Calculated properties

crystal & symmetry & case & method & remark & volume per atom [A^3/atom] & experiment \\
\hline
Sr3HfTiO7 (strontium hafnium titanium oxide) & I4mm, no. 107 & +2.25% (110) biaxial strain & SevenNet-0 (machine-learned potential) & - & 14.6 & - \\
ordered Fe3Sn0.5Si0.5 & P4/mmm, no. 123 & +3.6% uniaxial strain parallel to [110] & DFT-PBEsol & - & 11.9 & - \\
Pb3O4 (lead oxide) & Pbam, no. 55 & +0.5% uniaxial strain parallel to [100] & optB88-vdW & - & 17.7 & unstrained Pb3O4 (P42/mbc): volume 18.20 Å³/atom (293 K, diffraction) \\
Pb3Ge2SSe4 & R3m, no. 160 & - & PET-OMat-S (machine-learned potential) & - & 26.9 & - \\
Al4PAsSb2 & I-42m, no. 121 & - & DFT-PBEsol & - & 25.2 & - \\
Sc5GeSeS4 & C2/m, no. 12 & - & MACE-MPA-0 (machine-learned potential) & - & 20.2 & - \\
UPt2In intermetallic & I4/mmm, no. 139 & +3% (001) biaxial strain & DFT-r2SCAN & doubtful: the run may have ended in a false, metastable or unconverged electronic or spin state & 20.2 & - \\
InGaS3 (indium gallium sulfide) & Cmc2_1, no. 36 & +1% uniaxial strain parallel to [001] & rev-vdW-DF2 & - & 22.7 & - \\
Zn4Si3GeO12 & P-1 & at 10 GPa & DFT-r2SCAN & - & 8.2 & - \\
TiAlSe3 (titanium aluminum selenide) & Pnma, no. 62 & - & DFT-PBEsol & - & 19.7 & - \\
CuInGe2O6 & R3, no. 146 & - & DFT-r2SCAN & - & 10.8 & - \\
Zr2Mn3In intermetallic & R-3m, no. 166 & at 5 GPa & DFT-r2SCAN & - & 15.4 & - \\
YCo2Si2 (yttrium cobalt silicide) & I4/mmm, no. 139 & at 5 GPa & r2SCAN+rVV10 & - & 13.9 & - \\
Sc2Te3 (scandium telluride) & Fddd, no. 70 & - & DFT-r2SCAN & - & 30.4 & volume 29.41 Å³/atom (298 K, diffraction) \\
Ba4W2SO7 & C2/m, no. 12 & - & r2SCAN+rVV10 & - & 16.6 & - \\
Ta5CN4 & R-3m & at 4.5 GPa & DFT-r2SCAN & - & 10.6 & - \\